DFT results

Ba2Pd3In5 in Ibam, interstitial He by r2SCAN meta-GGA -> He–host binding energy for a single guest atom -1.02 eV, volume change on inserting one He atom 6.9 Å^3, change in total magnetic moment of the cell on adding one He atom 0.00 Bohr magnetons
PdV2O6 in C2/c by r²SCAN+U+rVV10 -> shear modulus of elasticity 21 GPa, modulus of elasticity in tension 56 GPa
α-quartz-type boron arsenate by r2SCAN meta-GGA -> static relative permittivity 6.6
FeCo3B4 in Pm, dilute Si solute by r2SCAN meta-GGA -> solution enthalpy ΔH_sol of silicon 1.00 eV, enthalpy of solution of Si at saturation 1.52 eV, Si-induced volume change per dopant atom 7.3 Å^3
AgCuCdSnTe4 in #82 by r²SCAN+rVV10 -> calculated energy band gap 0.13 eV
BaSnO2 in P21/c by r²SCAN+rVV10 -> total magnetic moment per atom 0.00 μB per atom
Cu2HgSnSe3S in #8 by HSE06 hybrid DFT -> calculated smallest direct band-gap energy E_g,dir 0.43 eV
Ga2Te3 (gallium(III) telluride) in #9 by r²SCAN+rVV10 (remark: another defect is cheaper) -> lowest energy change on exchanging the positions of two dissimilar atoms 2.41 eV
Ca3CuAg in Pmc21, (001) surface by r²SCAN+rVV10 -> γ_surf 0.79 J/m2
GdCu5 in #191 by r2SCAN meta-GGA -> ρ 8.95 g/cc, energy above the convex hull of competing phases -20 meV/atom, E_coh 4.08 eV per atom, DOS at E_F 0.57 per eV per atom
ScGaO3 in C2/m by HSEsol -> calculated energy band gap 5.37 eV
Bi3AsTe6 in #160 by HSE06 hybrid DFT -> calculated smallest direct band-gap energy E_g,dir 0.81 eV, calculated band gap in the presence of spin-orbit coupling 0.10 eV
palmierite-type barium orthovanadate by HSE06 hybrid DFT -> calculated smallest direct band-gap energy E_g,dir 5.55 eV, calculated band gap in the presence of spin-orbit coupling 5.37 eV; vs lab value: band gap 3.8 eV (powder, diffuse reflectance)
KTaO3 (potassium tantalate) in #221 by r2SCAN meta-GGA -> ρ 7.01 g/cc, energy above the convex hull of competing phases -86 meV/atom, E_coh 6.39 eV per atom; vs lab value: density 7.012 g/cm³ (cubic perovskite)
Sr7Cu8VO16 in Imm2 by r²SCAN+U -> bulk modulus B 114 GPa
Gd7Ni2Te2 in #44, (011) surface by r2SCAN meta-GGA (remark: on the first side of (011), with the saddle 0.07 eV below the gas) -> E_a(H2(g) dissociative adsorption, r2SCAN) 0 eV
α-cristobalite gallium phosphate by HSE06 hybrid DFT -> formation energy from the elements -2.25 eV per atom; vs lab value: GaPO4 (trigonal, P3121): formation enthalpy -1413 kJ/mol
MnSn2I6 in P-31m by r²SCAN+U+rVV10 -> formation energy from the elements -0.62 eV per atom
Nb3Sb in I-42m by r2SCAN meta-GGA -> bulk modulus B 169 GPa
Cs16Hg8I7Br24Cl in #8, (001) surface by r2SCAN meta-GGA -> γ_surf 0.07 J/m2
SrPb7Ti8O24 in #221 by HSE06 hybrid DFT -> calculated energy band gap 2.70 eV
SrNbO4 in #2 by r²SCAN+rVV10 -> formation energy from the elements -2.90 eV per atom
Sr4CaO5 in I4/m, (001) surface by the study of adsorption in HSE06 (starting from r²SCAN's structures) -> ΔE_F* (HSE06) 0.80 eV
GdIn in #123 by r2SCAN meta-GGA -> formation energy from the elements -0.61 eV per atom
Sc5Pd3 in P4/mmm, (103) surface by r2SCAN meta-GGA -> γ_surf 1.37 J/m2
Mg4FeO5 in #12 by r²SCAN+U+rVV10 -> largest site-resolved magnetic moment 3.44 Bohr magnetons, saturation magnetic polarisation J_s 0.00 T, energy of the lowest non-ferromagnetic order relative to the ferromagnetic state -2 meV per magnetic atom
Y7ScNb8O32 in #5 by r²SCANh -> volume 12.1 A^3/atom
CaNi2Si3 in #12 by r2SCAN meta-GGA -> formation energy from the elements -0.53 eV per atom
Ni2Pd4As3 in #38 by r2SCAN meta-GGA -> bulk modulus B 156 GPa
LaNi4Pt in #216 by r2SCAN meta-GGA -> ρ 10.86 g/cc, energy above the convex hull of competing phases 230 meV/atom, E_coh 4.92 eV per atom, DOS at E_F 1.12 per eV per atom
alpha-magnesium sesquicarbide, N interstitial by the study of a defect (r²SCAN, against HSE06's band edges, with one trapped carrier's self-interaction removed) -> defect formation energy E_f (E_F at midgap, most favorable chemical potentials) 3.83 eV, ΔE_f of the interstitial (E_F at mid-gap, μ of the pure element) 1.52 eV
Cd2Sn2Sb3As in #5, H interstitial by a hydrogen-like model (on r²SCAN+rVV10's band mass) (remark: a hydrogen-like estimate) -> donor ionisation energy E_C − E_D calculated with HSE06 0.00 eV, HSE06-calculated depth ΔE of the deepest defect level from the closer of E_c and E_v 0.00 eV